| crystal | symmetry | case | experiment | method | remark | highest zone-center phonon [cm⁻¹] |
|---|---|---|---|---|---|---|
| ZrS3 | P2_1/m, No. 11 | +2% axial strain along [100] at fixed cross-section | unstrained ZrS3 (P21/m): highest zone-centre phonon = 530 cm⁻¹ (Raman) | r²SCAN+D3(BJ) | without LO-TO splitting | 542 |
| Al3PAs2 | Imm2, No. 44 | +1.5% equibiaxial strain in (001) | - | DFT-r2SCAN | without LO-TO splitting | 415 |
| ordered W0.5Mo0.5S2 | P-6m2, No. 187 | - | - | r²SCAN+D3(BJ) | without LO-TO splitting | 474 |
| HfCuSi2 | P4/nmm, No. 129 | +1.2% equibiaxial strain in (001) | - | PET-OMat-S (machine-learned potential) | without LO-TO splitting | 336 |
| Ag3Cu | I4/mmm | - | - | PET-OMat-S (machine-learned potential) | without LO-TO splitting | 172 |
| CdBiS2I | C2/m, No. 12 | at the lattice parameters of MgBiS2I | - | PET-OMat-S (machine-learned potential) | without LO-TO splitting | 288 |
| In2Te5 | I4/m, No. 87 | -3% equibiaxial strain in (001) | - | HSE12s | without LO-TO splitting | 197 |
| L12 Ni3Al | - | -1% [001] uniaxial strain | - | DFT-r2SCAN | without LO-TO splitting | 349 |
| In2Ga2PAs3 | Pmm2 | - | - | DFT (LDA) | without LO-TO splitting | 333 |
| FePS | P2_1/c, No. 14 | - | - | MACE-MPA-0 (machine-learned potential) | without LO-TO splitting | 387 |
| inverse spinel Cd2SnO4 | Imma, No. 74 | - | - | DFT-r2SCAN | without LO-TO splitting | 615 |
| BaMgSe2 | R3m | - | - | PET-MAD-S 1.6 (machine-learned potential) | without LO-TO splitting | 260 |
| SrAu2Si2 | I4/mmm, No. 139 | at the lattice parameters of LaAu2Si2 | - | optPBE-vdW | without LO-TO splitting | 377 |
| CaSnO3 | Cmcm | - | - | DFT-r2SCAN | without LO-TO splitting | 695 |
| BeCd4S5 | I-4, No. 82 | pressurized to 1 GPa | - | DFT-r2SCAN | without LO-TO splitting | 494 |
| K2PdF6 | P-3m1 | - | - | DFT-r2SCAN | without LO-TO splitting | 591 |
| KMg4Bi3 | R-3m | - | - | DFT-PBEsol | without LO-TO splitting | 271 |
| CoInSi | P2_1/m, No. 11 | +2% equibiaxial strain in (010) | - | PET-OMat-S (machine-learned potential) | without LO-TO splitting | 384 |
| MgGa2GeO6 | R3, No. 146 | - | - | DFT-r2SCAN | without LO-TO splitting | 703 |
| ordered TiGa0.5Al1.5 | R-3m, No. 166 | - | - | DFT-PBEsol | without LO-TO splitting | 542 |
| ordered Cd0.75Zn0.25O | P-43m, No. 215 | +0.5% equibiaxial strain in (110) | - | WC | without LO-TO splitting | 509 |
| Ti2Ge | P6_3/mmc, No. 194 | - | - | DFT-HSE06 | without LO-TO splitting | 324 |
| CaLaPdGa | F-43m, No. 216 | - | - | PET-OMat-S (machine-learned potential) | without LO-TO splitting | 168 |
| ordered Rb0.5Cs0.5ScSe2 | P-6m2, No. 187 | - | - | DFT (LDA) | without LO-TO splitting | 294 |
| AgCuHgSnTe4 | I-4, No. 82 | - | - | DFT (LDA) | without LO-TO splitting | 185 |
| WNi3 | Pm-3n | - | - | PET-OMAD-S (machine-learned potential) | without LO-TO splitting | 411 |
| Cu2MnSiSe4 | I-42m | -0.8% biaxial strain in the (001) plane | - | DFT-PBEsol | without LO-TO splitting | 394 |
| ordered In0.8Ga0.2N | Immm, No. 71 | - | - | PET-MAD-S 1.6 (machine-learned potential) | without LO-TO splitting | 597 |
| MgAt2 | P4_2/nmc, No. 137 | - | - | rVV10 | without LO-TO splitting | 291 |
| ordered Ba0.5Ca0.5InAs0.5P0.5 | C2/m, No. 12 | at the lattice parameters of BaCaAg2AsP | - | MACE-MPA-0 (machine-learned potential) | without LO-TO splitting | 290 |
| ordered Cd0.4Zn0.6O | Cm, No. 8 | -2.4% [100] uniaxial strain | - | DFT-PBEsol | without LO-TO splitting | 543 |
| Li4AuNI2 | Immm, No. 71 | - | - | DFT-PBEsol | doubtful: two programs disagree under PBEsol; without LO-TO splitting | 676 |